Si5CGe4 (space group I-4m2), sheared by +3.6% between the [110] and [001] axes by DFT (r2SCAN) -> lowest optical phonon at the zone centre (negative if imaginary) 84.66 cm⁻¹
Al4La (space group I4/mmm) by DFT-PBEsol -> density of states within about 0.2 eV of the Fermi level 0.542 states/eV per atom, Drude plasma energy (mean over directions) 5.768 eV, resistivity times mean free path, ρλ (mean over directions) 10.25 10⁻¹⁶ Ω m², resistivity times mean free path, ρλ (in the basal plane) 11.08 10⁻¹⁶ Ω m², resistivity times mean free path, ρλ (along c) 8.911 10⁻¹⁶ Ω m²
corundum-type Ga2O3 by PBEsol+D3(BJ) -> computed band gap 2.8 eV [lab value: band gap 5.1 eV (α, corundum)]
LaY3O4F4 (space group I4mm) by DFT (r2SCAN) -> volume 14 Å³/atom
Cs2Rb2Li2BiSb (space group Pm) by DFT (r2SCAN) -> volume 42 Å³/atom
Cd3Sb2 (space group P-3m1) by PET-MAD-S 1.6 (machine-learned potential) (remark: without LO-TO splitting) -> highest zone-center phonon 123 cm-1
GeSi4 (space group I-4m2), at 1.5 GPa by PET-OMAD-S (machine-learned potential) (remark: without LO-TO splitting) -> highest zone-center phonon 499 cm-1
8H-SiC (space group P6_3mc), -1.5% [1-100] uniaxial strain by r2SCAN0 -> computed band gap 3.4 eV [lab value: unstrained SiC (8-layer polytype, P63mc): band gap 2.8 eV (optical)]
CdAl2SeTe3 (space group P1), uniaxial [010] strain of +3%, laterally clamped by DFT-PBEsol -> lowest optical phonon at the zone centre (negative if imaginary) 51.19 cm⁻¹, mean electronic relative permittivity 7.826, long-wavelength refractive index (mean over directions) 2.797
Ba2ScSbO6 (space group Fm-3m), +0.75% biaxial strain in the (001) plane by r2SCANh+SOC -> computed band gap 5.0 eV [lab value: unstrained Ba2ScSbO6 (Fm-3m): band gap 4.2 eV (powder, diffuse reflectance)]
CoSb2-type IrN2, +0.75% [100] uniaxial strain by DFT-PBEsol -> lowest optical phonon at the zone centre (negative if imaginary) 175.4 cm⁻¹
Au4GaAl3 (space group P4/mmm), in the Rh4GaAl3 lattice by DFT (r2SCAN) -> computed band gap 0.0 eV
TiRuGe (space group P-6m2) by HISS+SOC -> computed band gap 0.0 eV
gamma-TaNO, (100)-plane biaxial strain: +2.4%, cell clamped out of plane by DFT-PBEsol -> energy relative to the unstrained cell 24.97 meV/atom, mean in-plane stress, positive in tension 11.80 GPa
SrHfNb2O8 (space group P-3m1) by DFT-PBEsol -> electron effective mass 0.96 m_e
Y2ZrN3 (space group P-3m1), at 16 GPa by HSE12s -> volume 13 Å³/atom